Simulation summary

At the r2SCAN+D3(BJ) level, Li3PS4 (space group I-42m) (on the lattice of Li3PSe4) (remark: without LO-TO splitting) shows a highest optical phonon frequency at Γ of 508 cm^-1.
At the r2SCAN level, AgYSrSe3 (space group Cmcm) (remark: without LO-TO splitting) shows a highest optical phonon frequency at Γ of 191 cm^-1.
At the PBEsol level, rock-salt GaAs (remark: without LO-TO splitting) shows a highest optical phonon frequency at Γ of 128 cm^-1. In the lab, GaAs (F-43m) shows a highest zone-centre phonon of 269 cm⁻¹ (far-infrared ellipsometry).
According to HSE12s, β-Sn (space group I41/amd) (-2.4% uniaxial strain along [100]) (remark: without LO-TO splitting) has a highest optical phonon frequency at Γ of 135 cm^-1. In experiments on Sn (β-Sn, I41/amd), the highest zone-centre phonon is 126.6 cm⁻¹ (Γ5 mode, zero-pressure value of fit to pressure data, Raman spectroscopy).
At the PBEsol level, Cu3Au2 (space group I4/mmm) (remark: without LO-TO splitting) shows a highest optical phonon frequency at Γ of 213 cm^-1.
At the r2SCAN level, Zr3ScC (space group Pm-3m) (on the lattice of ScZr3O) (remark: without LO-TO splitting) shows a highest optical phonon frequency at Γ of 550 cm^-1.
At the SOGGA level, MoSi2-type Au2Al (space group I4/mmm) (+1% biaxial strain in the (001) plane, other dimensions held) (remark: without LO-TO splitting) shows a highest optical phonon frequency at Γ of 197 cm^-1.
At the PET-OMat-S (machine-learned potential) level, NiAgScMg (space group F-43m) (remark: without LO-TO splitting) shows a highest optical phonon frequency at Γ of 257 cm^-1.
According to PBEsol, CuAl (space group P6/mmm) (-2.4% uniaxial strain along [1-100]) (remark: doubtful: the k-mesh, or the interpolation on it, may be too coarse; without LO-TO splitting) has a highest optical phonon frequency at Γ of 361 cm^-1.
According to HSE06, Fr2Cs3NaH6 (space group Cm) (remark: without LO-TO splitting) has a highest optical phonon frequency at Γ of 757 cm^-1.
At the r2SCAN+rVV10 level, Sc2Sn2Te5 (space group P-3m1) (remark: without LO-TO splitting) shows a highest optical phonon frequency at Γ of 233 cm^-1.
According to PET-OMAD-S (machine-learned potential), Al2CoFe (space group Fm-3m) (at 10 GPa) (remark: without LO-TO splitting) has a highest optical phonon frequency at Γ of 394 cm^-1.
According to PET-OMat-S (machine-learned potential), Ni2CoFe3Ge2 (space group Fmmm) (remark: without LO-TO splitting) has a highest optical phonon frequency at Γ of 292 cm^-1.
At the PET-OMat-S (machine-learned potential) level, PbAg2BeSe4 (space group I-4) (on the lattice of BeAg2GeSe4) (remark: without LO-TO splitting) shows a highest optical phonon frequency at Γ of 520 cm^-1.
At the PET-OMat-S (machine-learned potential) level, CeFeGe3 (space group I4mm) (at 2.5 GPa) (remark: without LO-TO splitting) shows a highest optical phonon frequency at Γ of 326 cm^-1.
According to PET-OMat-S (machine-learned potential), TlCu4Mg (space group F-43m) (remark: without LO-TO splitting) has a highest optical phonon frequency at Γ of 275 cm^-1.